* La8Cu2Ag in C2/m, monoclinic, -0.8% biaxial strain parallel to (010): r2SCAN V/N 30 Å3/atom
* Mn2NiSn in P4/mmm, tetragonal: r2SCAN V/N 15 Å3/atom
* In3GaSe3S in Cm, monoclinic, +1% biaxial strain parallel to (100): MACE-MPA-0+D3(BJ) (machine-learned potential) V/N 29 Å3/atom
* SnTe in I4/mmm: LDA V/N 31 Å3/atom; vs experiment: SnTe (Fm-3m): volume = 31.11 Å³/atom (diffraction)
* W3Pt in Pm-3n, cubic, +2% biaxial strain parallel to (001): r2SCAN V/N 16 Å3/atom
* TaPd in P4/nmm, -1.5% biaxial strain in the (001) plane: PBEsol V/N 16 Å3/atom
* W, uniaxial strain ∥ [110]: -0.5%: MACE-MPA-0 (machine-learned potential) V/N 16 Å3/atom; vs experiment: unstrained W (Im-3m): volume = 15.85 Å³/atom (diffraction)
* ZrCo2P2 in P-3m1, trigonal: PBEsol V/N 14 Å3/atom
* Ga2AsBi in I-42d, tetragonal, under 1.5 GPa: AM05 V/N 27 Å3/atom
* Fe5Ge in P-3m1, trigonal, ferromagnetic configuration: mBEEF (remark: doubtful) V/N 12 Å3/atom
* Co2Pd2Cu3 in Imm2, orthorhombic: r2SCAN V/N 13 Å3/atom
* CdZn2STe2 in C222, +1% biaxial strain in the (001) plane: HSE06 V/N 25 Å3/atom
* Sn3Bi in I-42d: AM05 V/N 29 Å3/atom
* GeHfO3 in Pm-3m, cubic: r2SCAN V/N 13 Å3/atom
* PdCuSn4 in P4/mmm, -0.75% uniaxial strain along [001]: PBEsol V/N 22 Å3/atom
* BaMn4O7 in P63/m: SevenNet-0 (machine-learned potential) (remark: not the ground state) V/N 14 Å3/atom